First-principles data

1. Ga2Se2Te in I41md, -1% uniaxial strain along [001]: r2SCAN-L volume 28.8 Å3/atom; vs observed: unstrained Ga2Se2Te (I41md): volume = 28.26 Å³/atom (diffraction)
2. Ti$_{3}$Zn in Pm-3n: MS-PBEl volume 16.1 Å3/atom
3. HgS in P4$_{2}$/mnm: r2SCAN+D3(BJ)-ATM volume 27.0 Å3/atom; vs observed: HgS (F-43m): volume = 25.05 Å³/atom (diffraction)
4. ZrTa$_{2}$C in Cmmm, (001) plane strained biaxially by -1%: vdW-DF-cx volume 15.8 Å3/atom
5. Y$_{2}$Ir$_{2}$Cu in Immm, -3% [010] uniaxial strain: MACE-MPA-0 (machine-learned potential) volume 19.8 Å3/atom
6. RhNiHg$_{2}$ in P4/mmm: vdW-DF3-opt2 volume 16.1 Å3/atom
7. Pt$_{3}$S$_{2}$Se$_{4}$ in Cm: BEEF-vdW (remark: doubtful: it relaxed to a cell whose proportions differ from the given one's by over 8%) volume 23.4 Å3/atom
8. IrCo$_{2}$Al$_{3}$ in Cmmm: PBEsol volume 12.0 Å3/atom